Q: What does DFT-HSE06 give for hexagonal-diamond Ge (space group P63/mmc) (at 3 GPa)?
A: The calculated bandgap is 0.41 eV.

Q: What does DFT-r2SCAN give for NaLiCl2 (space group P4/mmm)?
A: The V/N is 19.5 Å³/atom.

Q: What does PET-OMat-S+D3(BJ) (machine-learned potential) give for Ca2PI (space group R-3m)?
A: The isotropic average of the lattice thermal conductivity tensor at 300 K is 3.220 W m⁻¹ K⁻¹, the κL (⊥ c, 300 K) is 3.734 W m⁻¹ K⁻¹, the κL,c(300 K) is 2.194 W m⁻¹ K⁻¹ and the average lattice thermal conductivity of the isotopically pure crystal at 300 K is 3.235 W m⁻¹ K⁻¹.

Task: estimate the SevenNet-l3i5 (machine-learned potential) result for ordered Cd0.25Zn0.75O (space group P-43m).
Answer: VRH shear modulus G 30.51 GPa, E_Hill 84.46 GPa, stiffness matrix element C11 141.5 GPa, stiffness matrix element C12 111.7 GPa, stiffness matrix element C44 49.06 GPa and isotropic Poisson ratio (VRH) 0.384

Task: estimate the DFT-PBEsol result for zinc-blende GaP (space group F-43m).
Answer: V/N 20.1 Å³/atom
In the lab, it shows a volume of 20.24 Å³/atom (diffraction).

Task: estimate the GW (G0W0 from PBE) result for zinc-blende ZnO (+2.25% biaxial strain parallel to (001), zero out-of-plane strain).
Answer: calculated bandgap 1.63 eV
As measured, unstrained ZnO (zinc blende, F-43m) has a band gap of 3.27 eV.

Task: estimate the DFT-PBEsol result for tetragonal ZrH2 (4 GPa).
Answer: V/N 8.7 Å³/atom
Measurements on ZrH2 (I4/mmm) at ambient pressure find a volume of 9.09 Å³/atom (diffraction).

Q: What does GW (G0W0 from PBE) give for rock-salt CsF (space group Fm-3m)?
A: The calculated bandgap is 8.30 eV.
Measurements on it find a band gap of 9.9 eV.

Task: estimate the DFT-PBEsol result for rutile IrO2 (12 GPa).
Answer: bulk modulus K 357 GPa

Q: What does PBE+D3(BJ) give for rock-salt SrS (space group Fm-3m) (+0.75% biaxial strain in the (001) plane)?
A: The hole conductivity effective mass (directional harmonic mean) is 0.537 m_e, the strain energy per atom is 0.963 meV per atom and the average in-plane stress (σxx + σyy)/2 (tensile > 0) is 0.974 GPa.

Task: estimate the DFT-PBEsol result for hcp Hf (4 GPa).
Answer: in-plane ρλ product 15.02 10⁻¹⁶ Ω m² and (ρλ)_c 11.01 10⁻¹⁶ Ω m²

Task: estimate the DFT-PBEsol result for LiBC (space group P63/mmc) (at 12 GPa) (remark: without LO-TO splitting).
Answer: top zone-centre optical mode 1243 cm-1
In experiments on LiBC (hexagonal, ordered B-C layers, P63/mmc) at ambient pressure, the highest zone-centre phonon is 1180 cm⁻¹ (infrared reflectivity).